DFT results

crystal, symmetry, system, theory, remark, result, measured
InGaSe2, R3m, -, PBE+D3(BJ), without LO-TO splitting, highest zone-center phonon frequency 263 cm⁻¹, -
Al2 As1 Sb1, #160, -, PET-OMat-S (machine-learned potential), -, formation energy -0.3 eV per atom, -
Co1 Ir1, #166, -0.75% biaxial strain in the (0001) plane, DFT-PBE, not the ground state, net magnetic moment 0.9 μB per atom, -
B2 Co1 Ni3, #42, -, PET-OMat-S (machine-learned potential), -, volume 9 Å³ per atom, -
Ge3 Ni4 Si1, #6, at 6 GPa, DFT-PBEsol, -, density of states within about 0.2 eV of the Fermi level 0.277 states/eV per atom, -
Cd6 S7 Zn1, #119, "-3% biaxial strain in the (110) plane, other dimensions held", DFT-PBE, -, hole mass (harmonic mean over directions) 0.336 m_e, -
cubic potassium calcium fluoride, -, -, WC, doubtful, hole mass (harmonic mean over directions) 3.848 m_e, -
Cl3 P1 Y2, #123, -, DFT-PBEsol, -, volume 26 Å³ per atom, -
Cu1 Mg1 O2, #156, P3m1 order with 38% unlike pairs, DFT-PBEsol, -, formation energy -1.6 eV per atom, -
rock-salt lead telluride, -, -, DFT-HSE06, -, theoretical band gap 1.3 eV, band gap 0.3 eV (approximate)
Na2CO3, C2/m, +3% uniaxial strain along [001], DFT-PBEsol, -, volume 12 Å³ per atom, "unstrained Na2CO3 (C2/m): volume 11.39 Å³/atom (110 K, diffraction)"
C2 Ca1 O6 Sr1, #26, -, DFT-r2SCAN, -, mean electron effective mass 1.02 electron masses, -